First-principles data

When KCuAu2S2 (space group P2/c) is calculated with r2SCAN, the V/N is 25 Å3/atom.
We ran r2SCAN on titanium diantimonide (space group No. 140) and found that its V/N is 22 Å3/atom. Experiment gives TiSb2 (I4/mcm) a volume of 21.51 Å³/atom (293 K, diffraction).
We ran r2SCAN on VW (space group Imma) and found that its V/N is 14 Å3/atom.
We ran rev-vdW-DF2 on PbY2Br4Cl4 (space group No. 12) and found that its V/N is 33 Å3/atom.
We ran r2SCAN+U on Li2SrMnF6 (space group No. 146) and found that its V/N is 11 Å3/atom.
We ran r2SCAN+rVV10 on Ac4BiSb3O4 (space group No. 8) and found that its V/N is 26 Å3/atom.
When LiCrTe2 (space group P-3m1) is calculated with r2SCAN+rVV10, the V/N is 23 Å3/atom.
When PON (space group Ima2) is calculated with HSE06, the V/N is 13 Å3/atom.
When Ca2Mg2Hg (space group No. 139) is calculated with r2SCAN, the V/N is 30 Å3/atom.
When RbAuBr3 (space group No. 12) is calculated with r2SCAN+rVV10, the V/N is 32 Å3/atom. When RbAuBr3 (C2/m) is measured, the volume is 33.93 Å³/atom (diffraction).
We ran r2SCAN on ScNb3Ru4 (space group No. 123) and found that its V/N is 16 Å3/atom.
When CuAuCl4 (space group No. 15) is calculated with r2SCAN+D4, the V/N is 22 Å3/atom.
When PrRh2IrB2 (space group No. 65) is calculated with r2SCAN+rVV10, the V/N is 14 Å3/atom.
When rubidium iodate (space group No. 9) is calculated with r2SCAN, the V/N is 20 Å3/atom. Measurements on RbIO3 (Pm-3m) find a volume of 18.47 Å³/atom (diffraction).
We ran r2SCAN on Sr4Ca3Nb8O24 (space group No. 6) and found that its V/N is 13 Å3/atom.
When Ni2HfS2 (space group P-3m1) is calculated with r2SCAN, the V/N is 14 Å3/atom.
We ran r2SCAN+rVV10 on CsRbPt (space group P63/mmc) and found that its V/N is 34 Å3/atom.
We ran r2SCAN on barium sulfide (space group No. 63) and found that its V/N is 31 Å3/atom. Experiment gives BaS (Fm-3m) a volume of 32.58 Å³/atom (diffraction).
When CeMgNi3Cu (space group No. 160) is calculated with r2SCAN, the V/N is 14 Å3/atom.
When AgGeBSe4 (space group No. 82) is calculated with r2SCAN+rVV10, the V/N is 23 Å3/atom.
We ran r2SCAN on uranyl sulfate (space group No. 144) and found that its V/N is 17 Å3/atom. Experiment gives UO2(SO4) (P21/c) a volume of 15.08 Å³/atom (diffraction).
When NbO-type tungsten mononitride is calculated with r2SCAN, the V/N is 11 Å3/atom. In the lab, WN (P-6m2) shows a volume of 10.23 Å³/atom (diffraction).
When Y2GeCl2 (space group No. 166) is calculated with r2SCAN+rVV10, the V/N is 26 Å3/atom.
When NiCuAl2 (space group P4/mmm) is calculated with r2SCAN, the V/N is 12 Å3/atom.
We ran r2SCAN+rVV10 on Cs2K8U5O20 (space group No. 12) and found that its V/N is 18 Å3/atom.
When MgHfSb (space group No. 129) is calculated with r2SCAN, the V/N is 23 Å3/atom.
We ran r2SCAN on Ca2Pd4As3 (space group No. 119) and found that its V/N is 20 Å3/atom.
We ran r2SCAN on double perovskite La2ZnPtO6 and found that its V/N is 13 Å3/atom.
When NaHfReH6 (space group No. 216) is calculated with r2SCAN+rVV10, the V/N is 8 Å3/atom.
When Zr2CuZn (space group No. 225) is calculated with r2SCAN, the V/N is 18 Å3/atom.
We ran r2SCAN+D4 on Cd2O(SO4) (space group No. 12) and found that its V/N is 15 Å3/atom.
When Cs2(NO2)Cl (space group No. 38) is calculated with HSE06+D3, the V/N is 25 Å3/atom.